Simulation summary

According to DFT-r2SCAN, Cu<sub>2</sub>CdSnTeS<sub>3</sub> in Cm has a largest eigenvalue of κ<sub>lat</sub> (r2SCAN, phonon BTE, T = 300 K) of 4.74 W/m-K.

At the r²SCAN+rVV10 level, Sc<sub>4</sub>Ru<sub>3</sub>Ga in R-3m shows a net transport spin polarization along the majority-spin direction of 0.00 %, a √⟨v_F²⟩ of 4.49 10⁵ m/s, a lowest Drude plasma frequency in any crystal direction of 3.79 eV, a ρ × λ of 15.4 10⁻¹⁶ Ω m², a minimum ρλ over the transport axes of 15.2 10⁻¹⁶ Ω m² and a ρλ along the worst axis of 15.8 10⁻¹⁶ Ω m².

At the DFT-r2SCAN level, Ca<sub>3</sub>ZnSi<sub>2</sub> in Pnma shows a crystallographic density D<sub>x</sub> of 2.68 g cm⁻³, an energy above the lowest-energy combination of other phases of 47 meV atom⁻¹, a cohesive energy of 3.33 eV/atom and a density of states at the Fermi level of 0.32 per eV per atom.

According to DFT-r2SCAN, LiBaScS3 in Cmcm has a total magnetic moment per atom of 0.00 μB/atom.

According to r²SCAN+rVV10, PtAu2Sn4 in C2/m has a crystallographic density D<sub>x</sub> of 11.10 g cm⁻³, an energy above the lowest-energy combination of other phases of 6 meV atom⁻¹, a cohesive energy of 4.21 eV/atom and a density of states at the Fermi level of 0.33 per eV per atom.

At the DFT-r2SCAN level, the (001) surface of Hf2ZrGaC in Cmcm shows a surface formation energy of 2.12 J m-2.

According to DFT-r2SCAN, the ScNi<sub>4</sub>In (210) surface in F-43m (no spin) has a surface formation energy of 2.01 J m-2.

At the Boltzmann equation in r²SCAN level, BiZn<sub>2</sub>VO<sub>6</sub> in P-1 shows a relative coherence contribution to the lattice thermal conductivity at 300 K (BTE, r2SCAN) of 20.18 %, a κ<sub>L</sub>,max/κ<sub>L</sub>,min at 300 K (r2SCAN, BTE) of 1.48, a lowest directional κ<sub>L</sub> at 300 K (r2SCAN, phonon BTE) of 1.41 W/m-K, an average relative linewidth ⟨Γ/ω⟩ at 300 K from the r2SCAN phonon Boltzmann equation of 3.96 % and a direction-averaged lattice contribution to the thermal conductivity at 300 K from Boltzmann transport theory at the r2SCAN level of 1.76 W/m-K.

At the DFT-PBEsol level, HoNiCu<sub>4</sub> in P-6m2 shows a K<sub>0</sub> of 140 GPa.

According to G0W0@r²SCAN (with r²SCAN's spin-orbit coupling added), ordered Sn<sub>0.25</sub>Si<sub>0.75</sub>O<sub>2</sub> in P3<sub>2</sub>21 has a smallest direct bandgap in single-shot GW (G₀W₀) with spin–orbit effects of 7.33 eV and a calculated offset of the smallest direct gap above the band gap in G0W0 with SOC of 0.07 eV.

At the r²SCAN with the gap of HSE06, with independent particles level, Bi<sub>6</sub>IrO<sub>12</sub> in R-3 shows a thin-film extinction coefficient (k) at λ = 193 nm of 1.55 and a film RI at 193 nm of 2.34.

At the Boltzmann equation in the hybrid HSE06 level, Na<sub>2</sub>ZnO<sub>2</sub> in P2<sub>1</sub>/c shows a relative weight of the Wigner coherence term in κ<sub>lat</sub> at 300 K (BTE with the HSE06 hybrid functional) of 21.44 %, a ratio of maximum to minimum directional lattice thermal conductivity at 300 K from the Boltzmann transport equation with HSE06 of 1.24, a lowest principal lattice thermal conductivity (LTC) at 300 K from an HSE06 phonon BTE calculation of 2.64 W/m-K, an avg. phonon linewidth/frequency (300 K, BTE, HSE06) of 4.22 % and a κ<sub>l</sub>,avg (HSE06, T = 300 K) of 2.89 W/m-K.

At the DFT-r2SCAN level, Cu<sub>3</sub>PSe<sub>2</sub>S<sub>2</sub> in C2 shows a volume of 18.7 Å³ per atom.

According to DFT-r2SCAN, Fe<sub>4</sub>RhSn in P4/mmm has a formation energy of 0.05 eV/atom.

According to r²SCAN+rVV10, YSc(BO3)2 in R-3 has a maximum acousto-optic figure of merit M<sub>2</sub> for longitudinal waves of 0.47 10⁻¹⁵ s³/kg, a highest value of the Brillouin figure n⁷p²/(ρv) of 43.8 10⁻⁹ m² s/kg, a pressure derivative of the average refractive index (dn/dP) of 0.90 10⁻³ per GPa and a stress-optical constant C<sub>max</sub> of 5.98 per TPa.

According to DFT-r2SCAN, KTa<sub>3</sub>S<sub>6</sub> in P-62m has a total magnetic moment per atom of 0.03 μB/atom.

At the DFT-r2SCAN level, Ta<sub>2</sub>V<sub>2</sub>C<sub>3</sub> in C2/m shows a room-temperature resistivity of 25.8 uOhm cm.

According to r²SCAN+rVV10, the (151) surface of YCu2Sb2 in Cmcm has a work function of 4.37 eV.

According to DFT-HSE06, Tb<sub>2</sub>CF<sub>2</sub> in P-3m1 (remark: 4f levels left out) has a calculated E<sub>g</sub> of 1.83 eV.

At the the Boltzmann equation for a metal (r²SCAN, scaled by Ziman's formula, with PBEsol's spin-orbit correction) level, PaSc<sub>3</sub>Pd<sub>12</sub> in Im-3m (spin-orbit: if heavy) shows a ρ<sub>ph</sub>(77 K) from Ziman's formula (r2SCAN, with any SOC correction) of 2.11 uOhm cm.

According to DFT-HSE06, Zn<sub>4</sub>B<sub>6</sub>O<sub>12</sub>Se in I-43m has a calculated minimum direct energy gap of 6.19 eV and a calculated band gap in the presence of spin-orbit coupling of 6.13 eV. In experiments on it, the band gap is 4.42 eV (optical).

At the DFT-r2SCAN level, Lu2WO6 in P212121 shows a K<sub>0</sub> of 159 GPa.

According to DFT-r2SCAN, the MgInGaO<sub>4</sub> (001) surface in P4<sub>1</sub>22 (remark: may be polar) has a surface formation energy of 2.11 J m-2.

According to Boltzmann transport at a constant relaxation time (r²SCAN's bands fitted to HSE06's, with spin-orbit coupling), Cu<sub>2</sub>MgGeTe<sub>4</sub> in I-42m (temperature: 300, bands: hse06, doping: 19) has an n-type Seebeck coefficient S (10¹⁹ cm⁻³, 300 K, CRTA) of -234 uV/K, an electron inertial (conductivity) effective mass at 300 K for n = 10¹⁹ cm⁻³ of 0.34 m_0, an electron Fermi-surface complexity factor (carrier density 10¹⁹ cm⁻³, T = 300 K) of 2.3, a maximum n-type power factor at 300 K (τ = 10 fs) of 5.6 μW/(cm K²), a peak thermoelectric power factor (PF) for electrons along the most favorable axis at 300 K with a constant relaxation time of 10 fs of 6.2 μW/(cm K²) and an n-type power factor anisotropy at 300 K (best-axis peak over worst-axis value at the same doping) of 1.4.

At the DFT-r2SCAN level, the Ti<sub>6</sub>Ga<sub>2</sub>N (20-21) surface in P-3m1 shows a work function of 3.95 eV.

At the DFT-r2SCAN level, Pr<sub>2</sub>PdO<sub>4</sub> in Cmce (remark: 4f levels left out) shows a calculated E<sub>g</sub> of 0.35 eV.

According to r²SCAN, Reuss's bound at 300 K, LiBa<sub>2</sub>Fe<sub>2</sub>N<sub>3</sub> in C2/c has a r2SCAN Reuss-averaged bulk modulus at 300 K of 64.2 GPa.

According to DFT-r2SCAN, Pd<sub>5</sub>InAs in P4/mmm has a crystallographic density D<sub>x</sub> of 10.60 g cm⁻³, an energy above the lowest-energy combination of other phases of -43 meV atom⁻¹, a cohesive energy of 4.21 eV/atom and a density of states at the Fermi level of 0.15 per eV per atom.

According to r²SCAN+rVV10, the V<sub>2</sub>O<sub>3</sub>(OH)<sub>2</sub> (001) surface in C2/m has a surface formation energy of 0.48 J m-2.

According to r²SCAN+rVV10, Sc<sub>2</sub>GaS in Cmcm has a Λ at κ<sub>cum</sub>/κ<sub>L</sub> = 0.5 (r2SCAN phonon BTE, 300 K) of 53.9 nm and a 4ph scattering rate Γ<sub>4ph</sub> normalised by the total rate for heat-carrying modes at 300 K (BTE with r2SCAN force constants) of 10.2 %.

At the DFT-r2SCAN level, CaYAlSiO<sub>6</sub> in Pc shows a largest eigenvalue of κ<sub>lat</sub> (r2SCAN, phonon BTE, T = 300 K) of 6.12 W/m-K.

At the r²SCAN+rVV10 level, Ba<sub>3</sub>CeS<sub>7</sub> in Imm2 shows a formation energy of -1.97 eV/atom.